Computed values

In experiments on InSe (R3m), the formation enthalpy is -118 kJ/mol, or -0.611 eV per atom (at 298 K). InSe (indium monoselenide) (space group P63mc, no. 186) was studied in r²SCAN+rVV10, where its formation energy per atom equals -0.65 eV atom⁻¹.
TlTmTe2 (space group R-3m, no. 166) was studied in r2SCAN, where its formation energy per atom equals -1.23 eV atom⁻¹.
Within r²SCAN+rVV10, Pb3O2Se (space group Cmcm, no. 63) is found to have a formation energy per atom of -1.01 eV atom⁻¹.
Within r2SCAN, hexagonal zirconium monoxide is found to have a formation energy per atom of -2.92 eV atom⁻¹.
Within r2SCAN, Ni5SnAs2 (space group I4/mmm, no. 139) is found to have a formation energy per atom of -0.14 eV atom⁻¹.
Within r²SCAN+U, ZnFe(CO3)2 (space group R-3, no. 148) is found to have a formation energy per atom of -1.64 eV atom⁻¹.
Sm2PdAs2 (space group P63/mmc, no. 194) was studied in r2SCAN, where its formation energy per atom equals -1.52 eV atom⁻¹.
Ra2MnTiO5 (space group Ima2) was studied in r²SCAN+U, where its formation energy per atom equals -2.86 eV atom⁻¹.
Within r²SCAN+rVV10, Cu2BeSiTe4 (space group I-4, no. 82) is found to have a formation energy per atom of -0.19 eV atom⁻¹.
Ca5Al (space group Pnma, no. 62) was studied in r2SCAN, where its formation energy per atom equals -0.07 eV atom⁻¹.
ordered Sc2Se0.5S2.5 (space group C2/m, no. 12) was studied in r²SCAN+rVV10, where its formation energy per atom equals -2.08 eV atom⁻¹.
Within r²SCAN+U, Fe2GeO4 (space group Fd-3m) is found to have a formation energy per atom of -1.72 eV atom⁻¹.
Bi2SiO5 (space group Cmc21) was studied in r²SCAN+rVV10, where its formation energy per atom equals -2.04 eV atom⁻¹.
Within r2SCAN, Zr3SnO (space group Cmcm, no. 63) is found to have a formation energy per atom of -1.41 eV atom⁻¹.
Within r²SCAN+rVV10, Sn3Te4 (space group Pm-3m, no. 221) is found to have a formation energy per atom of -0.10 eV atom⁻¹.
GdTaO4 (space group P2/c) was studied in r2SCAN, where its formation energy per atom equals -3.51 eV atom⁻¹.